B-type dysprosium oxide by r²SCAN0 (remark: 4f levels left out) => theoretical minimum direct band gap 6.87 eV; vs measured: Dy2O3 (Ia-3): band gap 4.9 eV (optical edge)
Sn$_{2}$SeS (space group Pmc2$_{1}$) by r²SCAN+rVV10 => E$_{f}$ -0.49 eV per atom